Calculated properties

With Tersoff (force field), we obtain for GeSi7 in R3m (+1.5% uniaxial strain along [0001]) an average volume per atom of 21 Å³ per atom.
Calculations on B2 cobalt aluminide (at 15 GPa) with revPBE yield an average volume per atom of 11 Å³ per atom.
With SevenNet-l3i5 (machine-learned potential), we obtain for Hg₂Zn₂SSe₃ in Pm, No. 6 an average volume per atom of 26 Å³ per atom.
With TPSS, we obtain for V3S2 in R32 an average volume per atom of 14 Å³ per atom.
With PBEsol, we obtain for Fe₃MnPtNi in P4mm, No. 99 (-2.25% biaxial strain in the (001) plane) (remark: doubtful) an average volume per atom of 11 Å³ per atom.
Calculations on Pb₆C₅Ge in P3m1, No. 156 with optB88-vdW yield an average volume per atom of 21 Å³ per atom.
With PBEsol, we obtain for alpha-Sr₃P₂O₈ an average volume per atom of 13 Å³ per atom. Experimentally, it has a volume of 12.69 Å³/atom (diffraction).
Calculations on TlGaTe2 in I4/mcm (-3% uniaxial strain along [001]) with PBE yield an average volume per atom of 32 Å³ per atom. In experiments on unstrained TlGaTe2 (I4/mcm), the volume is 30.48 Å³/atom (diffraction).
With PBEsol, we obtain for Ba₃Ti₂O₇ in Fmm2, No. 42 (+1% biaxial strain in the (001) plane) an average volume per atom of 14 Å³ per atom.
Calculations on manganese(II) selenide (MnSe) in I-4m2, No. 119 with PBE yield an average volume per atom of 24 Å³ per atom. In the lab, MnSe (P63mc) shows a volume of 24.70 Å³/atom (diffraction).
With RPBE, we obtain for strontia (SrO) in P6₃/mmc, No. 194 (started as wurtzite) an average volume per atom of 22 Å³ per atom. When SrO (Fm-3m) is measured, the volume is 17.19 Å³/atom (298 K, diffraction).
Calculations on Cd₅S₄Se in R3m, No. 160 with LDA yield an average volume per atom of 25 Å³ per atom.
Calculations on In2NP in P3m1 (-0.8% uniaxial strain along [1-100]) with PBE+D3 yield an average volume per atom of 21 Å³ per atom.
Calculations on YNi₄B in P6/mmm, No. 191 with PET-OMAD-S (machine-learned potential) yield an average volume per atom of 12 Å³ per atom.
With PBEsol, we obtain for KLaTi₂O₆ in Amm2, No. 38 (-1% uniaxial strain along [100]) an average volume per atom of 12 Å³ per atom.
Calculations on Ni₂MnIn in Fm-3m, No. 225 (-1.6% biaxial strain in the (001) plane) with PBE yield an average volume per atom of 14 Å³ per atom. Experimentally, unstrained Ni2MnIn (Fm-3m) has a volume of 13.96 Å³/atom (diffraction).
Calculations on PdNi3Ge2Si2 in Pm (-2% biaxial strain in the (001) plane) with PET-MAD-S 1.6 (machine-learned potential) yield an average volume per atom of 13 Å³ per atom.
With PBEsol, we obtain for C₃Si₅ in Amm2, No. 38 an average volume per atom of 12 Å³ per atom.
With AM05, we obtain for germanium monosulfide (GeS) in R3m, No. 160 (+0.75% biaxial strain in the (0001) plane) an average volume per atom of 20 Å³ per atom. Experimentally, unstrained GeS (Pnma) has a volume of 20.54 Å³/atom (diffraction).
With PBEsol, we obtain for PbRhAs₂ in R3m, No. 160 (at 4 GPa) an average volume per atom of 24 Å³ per atom.
With optB88-vdW, we obtain for CsCl-type HfPd an average volume per atom of 18 Å³ per atom.
Calculations on Ti₃SnO₈ in C2/m, No. 12 (+1.2% biaxial strain in the (001) plane) with rigid-ion Morse (force field) yield an average volume per atom of 11 Å³ per atom.
Calculations on AuMn in Pm-3m with r²SCAN (remark: not the ground state) yield an average volume per atom of 17 Å³ per atom.
Calculations on Ta2WC3 in I4/mmm with MACE-MPA-0 (machine-learned potential) yield an average volume per atom of 11 Å³ per atom.
With PBEsol, we obtain for VW₇N₈ in P3m1, No. 156 an average volume per atom of 10 Å³ per atom.
With PBE, we obtain for GaAl2N3 in P-3m1 an average volume per atom of 9 Å³ per atom.
Calculations on Al₆PAs₃Sb₂ in Pmm2, No. 25 with PET-MAD-S 1.6+D3(BJ) (machine-learned potential) yield an average volume per atom of 24 Å³ per atom.
Calculations on Ge₂BiSb₃Te₈ in R3m, No. 160 with rev-vdW-DF2 yield an average volume per atom of 32 Å³ per atom.
Calculations on HfO2 in P42/nmc (at 4 GPa) with r²SCAN yield an average volume per atom of 11 Å³ per atom. Measurements on HfO2 (P21/c) at ambient pressure find a volume of 11.53 Å³/atom (diffraction).
Calculations on aluminum antimonide (AlSb) in Cmcm, No. 63 (+3% uniaxial strain along [010]) with r2SCAN+D3(BJ)+SOC (remark: doubtful: it relaxed to a cell whose proportions differ from the given one's by over 8%) yield an average volume per atom of 25 Å³ per atom. Experiment gives unstrained AlSb (F-43m) a volume of 28.86 Å³/atom (diffraction).
Calculations on MnFe₃ in P4/mmm, No. 123 with PBEsol yield an average volume per atom of 11 Å³ per atom.
With rev-vdW-DF2, we obtain for beta-tin silicon an average volume per atom of 15 Å³ per atom. Measurements on Si (Fd-3m) find a volume of 20.02 Å³/atom (298 K, diffraction).